In experiments on MoP (P-6m2) at ambient pressure, the volume is 14.35 Å³/atom (diffraction). According to MS2, hexagonal MoP (at 10 GPa) has a V/N of 13.8 Å^3/atom. According to PBE, ReMoO5 [Cc] (-2% biaxial strain in the (100) plane) has a V/N of 11.5 Å^3/atom. According to PBEsol, SrCaNbZrO₆ [No. 216] has a V/N of 13.4 Å^3/atom. When Cu (Fm-3m) at ambient pressure is measured, the volume is 11.60 Å³/atom (diffraction). According to GFN1-xTB (tight binding), fcc Cu (at 6 GPa) has a V/N of 13.0 Å^3/atom. At the MACE-MPA-0 (machine-learned potential) level, La5Sb3 [P63/mcm] shows a V/N of 32.8 Å^3/atom. At the MACE-MPA-0 (machine-learned potential) level, ordered In₀.₇₅Ga₀.₂₅AlO₃ [No. 146] shows a V/N of 10.3 Å^3/atom. At the PBEsol level, YGa₃Al₄N₈ [No. 8] shows a V/N of 11.6 Å^3/atom. Measurements on LiC (Immm) find a volume of 11.99 Å³/atom (diffraction). At the PBE+D3 level, LiC [No. 71] shows a V/N of 11.4 Å^3/atom.